First-principles data

ZnGeN2 (R-3m), -1.2% biaxial strain in the (0001) plane by RPBE => atomic volume 10 Å³/atom [lab value: unstrained ZnGeN2 (Pna21): volume 11.40 Å³/atom (diffraction)]
As1 I1 Sr2 (R-3m, rhombohedral) by LDA => atomic volume 33 Å³/atom
Hg2TeS (P-4m2) by PBE => atomic volume 32 Å³/atom
Hg1 I4 Na2 (P-42m, tetragonal) by r2SCAN => atomic volume 44 Å³/atom
MoSi2-type OsAl2, -0.5% biaxial strain in the (110) plane by SevenNet-l3i5 (machine-learned potential) => atomic volume 14 Å³/atom
antiperovskite Lu3InN by PBEsol => atomic volume 20 Å³/atom [lab value: volume 20.39 Å³/atom (diffraction)]
zinc-blende indium(III) phosphide, at 1 GPa by Vashishta (force field) => atomic volume 25 Å³/atom [lab value: InP (F-43m) at ambient pressure: volume 25.41 Å³/atom (diffraction)]
Ta2CuAl (P4/mmm) by EAM (force field) (remark: doubtful: it relaxed to a cell whose proportions differ from the given one's by over 8%) => atomic volume 16 Å³/atom
epsilon-tantalum mononitride (P-62m, hexagonal) by r2SCAN => atomic volume 11 Å³/atom [lab value: volume 11.34 Å³/atom (diffraction)]
B3 N1 P2 (Imm2, orthorhombic) by PBE+D3(BJ) => atomic volume 10 Å³/atom
lead(II) hydride (P42/mnm, tetragonal) by PBEsol => atomic volume 15 Å³/atom
fluorite-type SrCl2 (Fm-3m), -4.5% uniaxial strain along [111] by PBE => atomic volume 29 Å³/atom [lab value: unstrained SrCl2 (Fm-3m): volume 28.30 Å³/atom (diffraction)]
Ti1 W7 (Im-3m, cubic) by PBEsol => atomic volume 16 Å³/atom
rock-salt YSe (Fm-3m) by PET-OMat-S (machine-learned potential) => atomic volume 24 Å³/atom [lab value: volume 23.76 Å³/atom (diffraction)]
ordered Mg0.5Zn0.5O (P-6m2, hexagonal), +1% uniaxial strain along [1-100] by PET-OMat-S (machine-learned potential) => atomic volume 12 Å³/atom
delta-AuSn (P63/mmc), +0.8% biaxial strain in the (11-20) plane by PBE => atomic volume 24 Å³/atom [lab value: unstrained AuSn (P63/mmc): volume 22.35 Å³/atom (diffraction)]
wurtzite ZnSe (P63mc) by PBE+D3 => atomic volume 23 Å³/atom [lab value: volume 22.39 Å³/atom (diffraction)]
hcp scandium, -1.5% uniaxial strain along [0001] by PBEsol => atomic volume 23 Å³/atom [lab value: unstrained Sc (P63/mmc): volume 24.81 Å³/atom (diffraction)]
Ti (P6/mmm) by PET-OMAD-S (machine-learned potential) => atomic volume 16 Å³/atom [lab value: Ti (P63/mmc): volume 17.64 Å³/atom (diffraction)]
O3 S1 Sr4 (Pm-3m, cubic) by PET-OMAD-S (machine-learned potential) => atomic volume 20 Å³/atom
δ-HAlO2 (Pmn21, orthorhombic), +3% biaxial strain in the (001) plane by MACE-MPA-0 (machine-learned potential) => atomic volume 8 Å³/atom [lab value: unstrained HAlO2 (Pmn21): volume 7.05 Å³/atom (diffraction)]
ZrNb2CN2 (I4/mmm) by PBEsol => atomic volume 11 Å³/atom
CaRh2Si2 (I4/mmm) by PET-OMAD-S (machine-learned potential) => atomic volume 16 Å³/atom
Ta1 Ti1 W2 (P4/mmm, tetragonal) by PBEsol => atomic volume 16 Å³/atom
titanium orthosilicate (F-43m, cubic) by MACE-MPA-0 (machine-learned potential) (remark: doubtful: the cell's symmetry or starting geometry may have kept it from a lower structure) => atomic volume 21 Å³/atom
half-Heusler LuNiSb (F-43m, cubic) by PET-OMAD-S (machine-learned potential) => atomic volume 20 Å³/atom [lab value: volume 20.04 Å³/atom (diffraction)]
Hg1 S1 Se2 Zn2 (I-4m2, tetragonal) by PET-OMat-S (machine-learned potential) => atomic volume 25 Å³/atom
KNa3O2 (Pn-3m) by WC => atomic volume 16 Å³/atom
MgHgS2 (P-4m2), +1% biaxial strain in the (001) plane by PBEsol => atomic volume 24 Å³/atom
RuO2 (P42/mnm) by PBE => atomic volume 11 Å³/atom [lab value: volume 10.46 Å³/atom (diffraction)]
rhombohedral elemental antimony, +1% biaxial strain in the (0001) plane by PET-OMAD-S (machine-learned potential) => atomic volume 30 Å³/atom [lab value: unstrained Sb (R-3m): volume 30.21 Å³/atom (299 K, diffraction)]
Br1 K1 S3 (R3m, rhombohedral) by PBEsol => atomic volume 30 Å³/atom